Computed values

| Crystal | Space group | Functional | Remark | Result | expt. |
|---|---|---|---|---|---|
| Cu2CdSiS4 | #111 | HSE06 hybrid DFT | - | calculated min. direct gap 2.38 eV; volumetric mass density 4.20 g/cc; E_compound − E_competing phases 43 meV/atom | Cu2CdSiS4 (Pmn21): band gap 2.52 eV (powder, UV/Vis/NIR diffuse reflectance); Cu2CdSiS4 (orthorhombic, Pmn21): density 4.27 g/cm³ (X-ray density) |
| SiAs | R3m | HSE06 hybrid DFT | - | calculated min. direct gap 2.29 eV; calculated E_gap with SO coupling 0.87 eV | SiAs (C2/m): band gap 1.45 eV (powder, diffuse reflectance) |
| CsBaP | #60 | HSE06 hybrid DFT | - | calculated min. direct gap 1.96 eV; calculated E_gap with SO coupling 1.96 eV | - |
| TiOS | #198 | r2SCAN+U | - | calculated min. direct gap 2.16 eV | - |
| GaV2O4F | #12 | r2SCAN+U | - | calculated min. direct gap 0.64 eV | - |
| CaTh2CuAs3Te | #5 | HSE06 hybrid DFT | - | calculated min. direct gap 1.11 eV | - |
| YSbO4 | #15 | HSE06 hybrid DFT | - | calculated min. direct gap 4.24 eV | - |
| HfV3O6 | P1 | r2SCAN+U | - | calculated min. direct gap 0.54 eV; calculated E_gap with SO coupling 0.53 eV | - |
| KAu | Fm-3m | HSE06 hybrid DFT | - | calculated min. direct gap 2.65 eV | - |
| Ca5Bi3Ti3Ta5O28 | #1 | HSE06 hybrid DFT | - | calculated min. direct gap 3.39 eV; calculated E_gap with SO coupling 3.14 eV | - |
| K2NaAsSeS3 | #8 | r2SCAN meta-GGA | - | calculated min. direct gap 2.00 eV | - |
| beta-lithium orthotantalate | #15 | HSE06 hybrid DFT | - | calculated min. direct gap 6.31 eV | smallest direct gap 4.85 eV (diffuse reflectance) |
| NaBeP | P-6m2 | HSE06 hybrid DFT | - | calculated min. direct gap 2.41 eV | - |
| Li2FeRhO4 | #10 | r2SCAN+U | - | calculated min. direct gap 1.07 eV | - |
| SrGeAs2 | #122 | HSE06+D3 | - | calculated min. direct gap 1.15 eV; calculated E_gap with SO coupling 0.57 eV; volumetric mass density 5.13 g/cc; E_compound − E_competing phases 80 meV/atom | - |
| (BF3)(PF3) | #19 | HSE06 hybrid DFT | - | calculated min. direct gap 7.67 eV | - |
| CuGaTeSe | Cc | HSE06 hybrid DFT | - | calculated min. direct gap 1.36 eV | CuGaTeSe (I-42d): band gap 1.5 eV (film, optical transmittance and reflectance) |
| CaInF3 | #160 | HSE06 hybrid DFT | - | calculated min. direct gap 4.37 eV | - |
| Cs2AuPO4 | #12 | HSE06 hybrid DFT | - | calculated min. direct gap 3.08 eV | - |
| Ba4AlNbO8 | Cmmm | HSE06 hybrid DFT | - | calculated min. direct gap 4.15 eV; calculated E_gap with SO coupling 4.12 eV | - |
| CdSb2 | #92 | r2SCANh | - | calculated min. direct gap 1.27 eV; calculated E_gap with SO coupling 1.20 eV; volumetric mass density 5.51 g/cc; E_compound − E_competing phases -11 meV/atom | - |
| DyLuO2S | #156 | HSE06 hybrid DFT | 4f levels left out | calculated min. direct gap 4.29 eV; calculated E_gap with SO coupling 4.10 eV | - |
| Mg3MoN4 | #121 | HSE06 hybrid DFT | - | calculated min. direct gap 3.92 eV; volumetric mass density 3.65 g/cc; E_compound − E_competing phases 40 meV/atom | - |
| TlCuO | #167 | r2SCAN+U | - | calculated min. direct gap 1.12 eV | - |
| calcite-type ScBO3 | R-3c | HSE06 hybrid DFT | - | calculated min. direct gap 6.34 eV | - |
| Ba8PtHf7O24 | #164 | HSE06 hybrid DFT | - | calculated min. direct gap 4.43 eV; calculated E_gap with SO coupling 4.36 eV | - |
| Li3UO3N | #44 | HSE06 hybrid DFT | - | calculated min. direct gap 3.31 eV | - |
| ZnBe2Te3 | #44 | HSE06 hybrid DFT | - | calculated min. direct gap 2.91 eV | - |
| yttrium titanium tantalate (YTiTaO6) | #10 | r2SCANh | - | calculated min. direct gap 4.66 eV; calculated E_gap with SO coupling 4.65 eV; volumetric mass density 6.17 g/cc; E_compound − E_competing phases 36 meV/atom | - |
| ZnTaNbO6 | #102 | HSE06 hybrid DFT | - | calculated min. direct gap 4.03 eV; calculated E_gap with SO coupling 4.03 eV; volumetric mass density 7.01 g/cc; E_compound − E_competing phases 22 meV/atom | - |
| Os4Te3Se2S3 | #146 | HSE06 hybrid DFT | - | calculated min. direct gap 0.90 eV | - |
| barium tellurite (BaTeO3) | #76 | r2SCAN meta-GGA | - | calculated min. direct gap 3.96 eV | BaTeO3 (P21/m): smallest direct gap 3.8 eV (powder, diffuse reflectance) |